[EAM (force field)] Cu2AgNi (R3m): volume = 13 Å³/atom
[PBEsol] GeGa2Te4 (R-3m), in the GeIn2Te4 lattice: density of states within about 0.2 eV of the Fermi level = 0.633 states/eV per atom
[PW91] PbZrO3 (P4mm): hole mass (harmonic mean over directions) = 0.584 m_e
[r2SCAN] simple cubic Bi (Pm-3m): density of states within about 0.2 eV of the Fermi level = 0.550 states/eV per atom
[PBEsol] YScO3 (R3c), under uniaxial strain of -0.75% in the [0001] direction: mean electron effective mass = 1.01 m_e
[MACE-MPA-0 (machine-learned potential)] AlMg10As (Amm2): bulk modulus = 44 GPa
[PET-MAD-S 1.6 (machine-learned potential)] TaSbO5 (I4mm) (remark: without LO-TO splitting): highest zone-center phonon frequency = 999 cm-1
[r2SCAN] Hf3Si2 (P4/mbm): density = 10.98 g/cm³, mean distance to the nearest neighbour = 2.619 Å, lattice constant a = 6.996 Å, lattice constant c = 3.655 Å, mean distance from the Hf site to its first shell of neighbours = 2.766 Å; vs observed: density 10.92 g/cm³ (U3Si2 type), a = 6.988, c = 3.675 Å (X-ray diffraction)
[PBE] SnGe5N8 (R-3m): formation energy = 0.1 eV/atom
[PBEsol] lithium hydride (Fm-3m), -3.6% (111) biaxial strain: volume = 7 Å³/atom; vs observed: unstrained LiH (Fm-3m): volume 8.16 Å³/atom (diffraction)
[HSEsol] indium monotelluride (P6_3/mmc): calculated smallest direct gap = 0.807 eV; vs observed: InTe (P63/mmc): band gap 1.8 eV (film, 2 layers, scanning tunnelling spectroscopy)
[PET-MAD-S 1.6 (machine-learned potential)] Ge8SSe3Te4 (C2/m): lowest optical phonon at the zone centre (negative if imaginary) = -126.8 cm⁻¹